DFT results

* Sc2NiSi (space group P21/m): r2SCAN+rVV10 theoretical VBM–CBM gap 0.00 eV
* NbSe2Cl2 (space group P-1): HSE06 hybrid DFT theoretical VBM–CBM gap 1.87 eV
* GeSb2O5 (space group No. 62): HSE06 hybrid DFT theoretical VBM–CBM gap 2.65 eV
* BaMgF4 (space group Cmc21): HSE06 hybrid DFT theoretical VBM–CBM gap 9.47 eV [experimental value: optical gap 9.5 eV (absorption onset from transmission and excitation spectra)]
* ordered ZnTe0.25Se0.5S0.25 (space group No. 121): G0W0 with spin-orbit coupling theoretical VBM–CBM gap 2.52 eV
* Hf2ZrN4 (space group Pnma): HSE06 hybrid DFT theoretical VBM–CBM gap 2.01 eV
* Bi3ScS6 (space group No. 148): HSE06 hybrid DFT theoretical VBM–CBM gap 2.35 eV
* La3BiO6 (space group No. 148): HSE06 hybrid DFT theoretical VBM–CBM gap 3.87 eV
* Cu2ZrSe2S (space group No. 12): HSE06 hybrid DFT theoretical VBM–CBM gap 1.19 eV
* stannite Cu2FeSnS4: r2SCAN meta-GGA theoretical VBM–CBM gap 0.54 eV [experimental value: optical gap 1.33 eV (powder, solvothermal spheres 0.4-0.6 um, approximate value)]
* alpha-SrSiO3 (space group No. 15): DD-RSH-CAM with spin-orbit coupling theoretical VBM–CBM gap 8.93 eV
* BaPbCl2F2 (space group No. 99): DD-r2SCANH with spin-orbit coupling theoretical VBM–CBM gap 5.95 eV
* ScAg3 (space group Pmmn): r2SCAN meta-GGA theoretical VBM–CBM gap 0.00 eV
* alpha-Si3N4 (space group P31c): an optimally tuned hybrid theoretical VBM–CBM gap 7.07 eV [experimental value: optical gap 5.6 eV (powder, diffuse reflectance edge)]
* LiNbO3-type MgSnO3: HSEsol theoretical VBM–CBM gap 4.34 eV [experimental value: MgSnO3 (phase not stated): optical gap 3.38 eV (film, direct allowed, spray-deposited from 1:1 Mg:Sn solution, annealed at 500 C, Tauc plot)]
* KV3O7 (space group No. 59): HSE06 hybrid DFT theoretical VBM–CBM gap 1.56 eV
* inverse spinel MgIn2S4 (space group No. 74): HSE06 hybrid DFT theoretical VBM–CBM gap 2.04 eV
* Li5PSe4Cl2 (space group No. 8): HSE06 hybrid DFT theoretical VBM–CBM gap 3.07 eV
* K2PtO2 (space group No. 71): HSE06+D3 theoretical VBM–CBM gap 2.90 eV
* HoAgTe2 (space group P-421m): HSEsol (remark: 4f levels left out) theoretical VBM–CBM gap 1.41 eV
* Ba3SeO6 (space group C2/m): HSE06 hybrid DFT theoretical VBM–CBM gap 4.55 eV
* Mg2CdTe3 (space group No. 36): HSE06 hybrid DFT theoretical VBM–CBM gap 2.71 eV
* BaYZn3GaO7 (space group No. 186): DD-r2SCANH with spin-orbit coupling theoretical VBM–CBM gap 5.23 eV
* SrCaMgP2 (space group No. 36): r2SCAN+rVV10 theoretical VBM–CBM gap 1.42 eV